With HSE06, we obtain for AuYS2 [P2/m, no. 10] a calculated electronic band gap of 1.86 eV.

With r2SCAN, we obtain for PbZnSeTe [R3m] a direction-averaged hole mass mh (harmonic mean) of 0.357 m_e.

Calculations on Na3SeO4H [P-43m] with r2SCAN (remark: without LO-TO splitting) yield a highest optical phonon frequency at Γ of 855 cm^-1.

Calculations on LaGe5 [Immm, no. 71] (under biaxial strain of +2.25% in the (100) plane, other dimensions fixed) with r2SCAN yield a lowest zone-center optical phonon frequency (negative if imaginary) of 67.92 cm^-1.

With SCAN+rVV10, we obtain for ordered LaIn0.5Ga0.5 [P4/mmm, no. 123] a volume per atom of 28.5 Å³/atom.

Calculations on Cu3Hg2S5 [R3m, no. 160] with r2SCAN yield a lowest zone-center optical phonon frequency (negative if imaginary) of 21.60 cm^-1.

Calculations on Zn4PtHf [P6/mmm, no. 191] with r2SCAN yield a phonon contribution to the basal-plane electrical resistivity at room temperature of 19.37 μΩ cm, an e-ph resistivity at room temperature (I ∥ c) of 13.17 μΩ cm, an electron-phonon coupling constant λ of 0.313 and an electronic mean free path at room temperature of 11.21 nm.

Calculations on AgCuMg2Ba2 [Imma, no. 74] with HSE06 yield a calculated electronic band gap of 0.00 eV.

With r2SCAN+rVV10, we obtain for ZnCd2Mg2Se5 [Imm2, no. 44] a direction-averaged hole mass mh (harmonic mean) of 0.680 m_e.

With PBEsol, we obtain for Mg4HgS5 [R3m] a volume per atom of 23.1 Å³/atom.

Calculations on ZnSiAs2 [R3m, no. 160] (at a pressure of 1.5 GPa) with LDA+SOC yield a D(E) averaged from about 0.2 eV below to about 0.2 eV above EF of 0.150 states/eV per atom and a Fermi velocity averaged over the Fermi surface of 4.353 10⁵ m/s.

With PBEsol, we obtain for Ti2NbC [C2/m] (remark: without LO-TO splitting) a highest optical phonon frequency at Γ of 659 cm^-1.

Calculations on NiFeF6 [R-3, no. 148] with r2SCAN yield a magnetic moment per atom of 0.25 μB per atom.

With PBEsol, we obtain for ZrTa7 [P4/mmm] a C33 of 236.7 GPa, a C44 of 62.77 GPa, a Poisson's ratio from the Hill-averaged bulk and shear moduli of 0.367, a polycrystalline longitudinal sound velocity of 4.073 km s⁻¹, a vt (polycrystal) of 1.866 km s⁻¹ and a Debye temperature from elastic constants of 238.4 K.

Calculations on chalcopyrite MgSiAs2 [I-42d] (+3% biaxial strain in the (001) plane) with HSE06 yield a calculated Eg (direct) of 1.558 eV, a ΔE vs. the undeformed cell of 9.222 meV atom⁻¹ and a direction-averaged in-plane stress σip (positive for tension) of 2.054 GPa. Experiment gives unstrained MgSiAs2 (I-42d) a band gap of 1.83 eV.

With PBEsol, we obtain for ZnPtSi [F-43m, no. 216] a formation energy of -0.44 eV atom⁻¹.

Calculations on K2NaZnF6 [Fm-3m] with r2SCAN (remark: doubtful: two programs disagree under PBEsol) yield a lowest zone-center optical phonon frequency (negative if imaginary) of 21.73 cm^-1.

Calculations on In6Au2CuPd3 [R-3, no. 148] with PBEsol yield a D(E) averaged from about 0.4 eV below to about 0.4 eV above EF of 0.406 states/eV per atom.

With PBEsol, we obtain for Ag4TiS4 [I-42m] an electron effective mass m* of 0.92 m_e.

With PBEsol, we obtain for Ba2IrO3 [Immm] a Debye temperature from elastic constants of 324.0 K.

With HSEsol, we obtain for MnPt [P4/mmm, no. 123] (+2.25% biaxial strain parallel to (110)) a D(E) averaged from about 0.4 eV below to about 0.4 eV above EF of 0.261 states/eV per atom, an ω_max(Γ) of the simulation cell of 232.1 cm^-1, a largest local spin magnetic moment μ_spin of 4.372 Bohr magnetons, a ΔE vs. the undeformed cell of 11.11 meV atom⁻¹ and a direction-averaged in-plane stress σip (positive for tension) of 5.221 GPa. In the lab, unstrained MnPt (tetragonal, P4/mmm) shows an ordered moment of 4.3 μB (for Mn, 290 K).

Calculations on Ni2ZrP2 [I4/mmm, no. 139] (-0.5% biaxial strain parallel to (100)) with CHGNet 0.3.0 (machine-learned potential) yield a volume per atom of 13.1 Å³/atom.

With PBEsol, we obtain for AuCs2H [R-3m, no. 166] a C13 of 7.29 GPa, a C33 of 16.33 GPa, a C44 of 8.89 GPa, a Poisson's ratio from the Hill-averaged bulk and shear moduli of 0.266, a polycrystalline longitudinal sound velocity of 1.753 km s⁻¹ and a vt (polycrystal) of 0.990 km s⁻¹.

Calculations on FeCrF6 [R-3, no. 148] with PBEsol+U (remark: not the ground state; doubtful) yield a direction-averaged hole mass mh (harmonic mean) of 3.906 m_e.

With r2SCAN+D4, we obtain for GaAlCu4S6 [Cm, no. 8] (+1.2% biaxial strain parallel to (001)) a D(E) averaged from about 0.4 eV below to about 0.4 eV above EF of 0.511 states/eV per atom, a ΔE vs. the undeformed cell of 2.500 meV atom⁻¹ and a direction-averaged in-plane stress σip (positive for tension) of 1.888 GPa.

With r2SCAN, we obtain for Zn2Cd4Se2Te3S [P1, no. 1] (under biaxial strain of +2% in the (100) plane, other dimensions fixed) (remark: without LO-TO splitting) a highest optical phonon frequency at Γ of 259 cm^-1.

With PET-OMAD-S (machine-learned potential), we obtain for ordered In0.75Ga0.25S [Pm, no. 6] a formation energy of -0.54 eV atom⁻¹.

Calculations on Li2RbTeF [P4/mmm, no. 123] with WC yield a volume per atom of 22.9 Å³/atom.

With r2SCAN, we obtain for BaSb2Al2O7 [R32] (+2.4% uniaxial strain along [11-20], other dimensions held) a mean NN distance of 1.878 Å, a shortest bond length from Al to its first coordination sphere of 1.717 Å and a maximum first-shell Al–neighbour separation r_max of 1.778 Å.

Calculations on Mg5Zn [P-6m2] with PBEsol yield a D(E) averaged from about 0.2 eV below to about 0.2 eV above EF of 0.398 states/eV per atom, a direction-averaged ωp of 6.918 eV, a free-carrier plasma energy in the ab plane of 6.690 eV, a Drude ħω_p (c-axis component) of 7.351 eV, a (ρλ)_avg over directions of 10.99 10⁻¹⁶ Ω m² and a basal-plane ρλ of 11.41 10⁻¹⁶ Ω m².

Calculations on PtSrBaO3 [C2/m, no. 12] with PBEsol (remark: doubtful) yield a static k value of 16.3.

With r2SCAN, we obtain for VInSbF6 [P3] (+2% biaxial strain in the (0001) plane) a magnetic moment per atom of 0.33 μB per atom.